Computed values

Sr₄Au₃Sb (strontium gold antimonide) (I4/mmm) (+2% biaxial strain in the (001) plane, other dimensions held) was studied in HSE12s+SOC, where its computed VBM–CBM gap equals 0.0 eV.
Ag (Fm-3m) (-1.5% biaxial strain in the (110) plane) was studied in SCC-DFTB (tight binding), where its computed VBM–CBM gap equals 0.0 eV. Experiment gives unstrained Ag (Fm-3m) a band gap of 0 eV (a metal, no gap).